{"compound": "ScNaS2", "space_group": "No. 166", "system": "-3% [11-20] uniaxial strain", "measured": "unstrained ScNaS2 (R-3m): c = 19.744 Å (powder diffraction)", "method": "DFT-PBEsol", "lattice parameter c [Å]": 19.81, "density [g/cm³]": 2.834, "mean nearest-neighbour distance [Å]": 2.621, "shortest center-to-vertex distance in the Na coordination polyhedron [Å]": 2.820, "d_max from Na to its first coordination shell [Å]": 2.840, "mean strain normal to the load axis [%]": 0.741}
{"compound": "C10H6Tl2F4N4", "space_group": "No. 12", "method": "r2SCAN+D3(BJ)", "lattice parameter c [Å]": 6.740, "density [g/cm³]": 3.480, "mean nearest-neighbour distance [Å]": 1.377, "conventional unit-cell parameter β [deg]": 91.08, "shortest center-to-vertex distance in the N coordination polyhedron [Å]": 1.332, "d_max from N to its first coordination shell [Å]": 1.359}
{"compound": "chalcopyrite AlAgS2", "space_group": "No. 122", "system": "biaxially strained by -2% in the (100) plane", "measured": "unstrained AlAgS2 (chalcopyrite, I-42d): a = 5.707, c = 10.28 Å (298 K), density = 3.94 g/cm³", "method": "DFT-HSE06", "lattice parameter c [Å]": 10.17, "density [g/cm³]": 3.930, "mean nearest-neighbour distance [Å]": 2.327, "shortest center-to-vertex distance in the S coordination polyhedron [Å]": 2.247, "d_max from S to its first coordination shell [Å]": 2.571, "strain perpendicular to the (100) plane [%]": 2.506}
{"compound": "AgErTe2", "space_group": "No. 113", "system": "P = 2 GPa", "method": "DFT-PBEsol", "remark": "doubtful", "lattice parameter c [Å]": 4.642}